DFT results

Within PET-OMat-S (machine-learned potential), the (1 0 0) surface of alpha-cristobalite-like carbon dioxide (P41212) (slab thickness = 6.1 Å) is found to have a γ_surf of -0.68 J m-2.

The (11-20) surface of GaAlSb2 (P3m1) (8.8 Å film) was studied in BLYP+D3, where its EA equals 3.42 eV.

Ta2NbSb (Ama2) was studied in r2SCAN, where its average volume per atom equals 18.4 Å³ per atom.

The (11-20) surface of GaIn4P3As2 (R3m) (slab thickness = 4.2 Å) was studied in LAK (remark: doubtful: it includes the strain energy of another functional's geometry), where its γ_surf equals 0.50 J m-2.

Within r2SCAN, the (0001) surface of magnesium metagermanate ilmenite (slab thickness = 18.3 Å) (remark: doubtful: it includes the strain energy of another functional's geometry) is found to have a γ_surf of 1.15 J m-2.

Within PET-OMAD-S (machine-learned potential), CdSnP2 (cadmium tin diphosphide) (P3m1) is found to have a ΔH_f of -0.01 eV atom⁻¹. Experiment gives CdSnP2 (I-42d) a formation enthalpy of -89.8 kJ/mol.

Within PBE, S substituting for Br in CsBr (caesium bromide) (I4/mmm) (-1.5% biaxial strain in the (001) plane, 1/16 doping) is found to have a ΔE_sub of 3.14 eV.

Within SCAN, Sb substituting for Mo in MoTaS2Se2 (P-6m2) (site fraction 1/4) (remark: doubtful) is found to have a DOS within ~0.4 eV of E_F of 0.501 states/eV per atom.

Na2K2PCl (Pmn21) was studied in r2SCAN (remark: doubtful: it includes the strain energy of another functional's geometry), where its ΔH_f equals -0.95 eV atom⁻¹.

Within LDA, a neutral Sn monovacancy in Heusler SnFe2Ti (32-atom host supercell) is found to have a DOS within ~0.4 eV of E_F of 1.062 states/eV per atom, a DOS spin polarization near E_F of -9.94 %, a total magnetization of the cell of 12.66 Bohr magnetons and a largest single-site spin moment (m_max) of 1.623 Bohr magnetons.

layered perovskite dipotassium nickel tetrafluoride was studied in PBEsol, where its largest single-site spin moment (m_max) equals 1.537 Bohr magnetons. Measurements on it find an ordered moment of 2 μB (K2NiF4 type, for Ni).

Within PET-MAD-S 1.6+D3(BJ) (machine-learned potential), BiBr3 (C2/m) is found to have a Hill-averaged shear modulus G_H of 6.57 GPa and a Hill-averaged Young's modulus of 16.66 GPa.

Within PBE, the (11-20) surface of gallium aluminum oxide (GaAlO3) (R-3) (slab thickness = 4.9 Å) (remark: doubtful: it includes the strain energy of another functional's geometry) is found to have a γ_surf of 1.66 J m-2.

The (11-20) surface of NiFe (R-3m) (5.0 Å film) was studied in PBE, where its calculated bandgap energy equals 0.00 eV.

The (1 1 0) surface of tetragonal AISe (slab thickness = 10.7 Å) was studied in r2SCAN, where its γ_surf equals 0.35 J m-2.

Within LDA, a (100)-cut slab of AlSb (aluminium antimonide) (t ≈ 14 Å, outermost Sb atoms replaced with As) (remark: doubtful) is found to have a DOS within ~0.2 eV of E_F of 0.412 states/eV per atom.

Within LDA, neutral interstitial H in Cs3SbAsI9 (P3m1) (28-atom host supercell) (remark: doubtful) is found to have a total magnetization of the cell of 0.334 Bohr magnetons and a largest single-site spin moment (m_max) of 0.064 Bohr magnetons.

Within rigid-ion Morse (force field), the (0 1 0) surface of SiO2 (silicon(IV) oxide) (Pna21) (slab thickness = 7.1 Å) (remark: doubtful) is found to have a γ_surf of 2.03 J m-2. When SiO2 (phase not stated) is measured, the mean surface energy is 0.287 J/m².

Within r2SCAN, Lu2S3 (lutetium sesquisulfide) (R-3c) is found to have a ΔH_f of -2.34 eV atom⁻¹.

Within PW91+U, the (1 1 0) surface of chalcopyrite copper aluminium disulphide (slab thickness = 3.8 Å) (remark: doubtful: it includes the strain energy of another functional's geometry) is found to have a γ_surf of 0.44 J m-2.

Within LDA, a neutral H monovacancy in fluorite-type lutetium dihydride (24-atom host supercell) is found to have a DOS within ~0.4 eV of E_F of 0.238 states/eV per atom.

Mn substituting for Al in intermetallic Al2CoCu (P4/mmm) (x_Mn = 25%) was studied in PBEsol, where its lattice parameter along the a axis equals 2.843 Å, its c-axis length equals 5.922 Å, its ⟨d_NN⟩ (dopant site, 14-fold coordination) equals 2.658 Å and its relative variation of the volume per atom equals -0.366 %.

A sheet of YCl (R-3m) (2 layers) was studied in r²SCAN+D3(BJ), where its workfunction equals 4.65 eV.

Within GFN1-xTB (tight binding), B substituting for C (site 1 of 3) in SnSi4C3Ge2 (Cm) (11.1% B) is found to have a DOS within ~0.4 eV of E_F of 0.195 states/eV per atom.

Within HSE06@PBE, the (11-20) surface of wurtzite ZnTe (P63mc) (8.6 Å film) is found to have an EA of 2.85 eV. In the lab, ZnTe (F-43m) shows an electron affinity of 3.53 eV.

Within PBE, the (10-10) surface of wurtzite aluminium nitride (slab thickness = 8.1 Å) is found to have a γ_surf of 2.09 J m-2.

Ti substituting for Mo in MoAg (P21/m) (1 in 16) was studied in PBEsol, where its lattice parameter along the a axis equals 2.690 Å, its b-axis lattice constant equals 4.100 Å, its c-axis length equals 5.812 Å, its ⟨d_NN⟩ (dopant site, 12-fold coordination) equals 2.839 Å and its relative variation of the volume per atom equals -0.082 %.

Pb6SSe5 (P2/m) was studied in r2SCAN, where its calculated largest E_g near the Fermi energy equals 0.702 eV and its calculated energy separation between the highest filled and lowest empty states equals 0.702 eV.

Within PBEsol, hafnium vanadium sulfide (HfVS4) (P2/m) is found to have a net magnetic moment μ of 0.17 Bohr magnetons per atom.

TiZrPbSnO6 (Pmm2) was studied in PBE (remark: doubtful: the cell and its end members may not have kept one structure), where its ΔE_mix vs. P4mm Pb2ZrTiO6 and P4mm Sn2ZrTiO6 equals -1.241 meV/atom.

Within HSE06, CdCl2-type CoCl2 (R-3m) is found to have a net magnetic moment μ of 1.00 Bohr magnetons per atom.

Within PBE+D3(BJ), Pb substituting for In in InTe (indium(II) telluride) (P63/mmc) (site fraction 1/16) is found to have a lattice parameter along the a axis of 4.326 Å, a c-axis length of 17.72 Å, a ⟨d_NN⟩ (dopant site, 4-fold coordination) of 3.004 Å and a relative variation of the volume per atom of 0.635 %.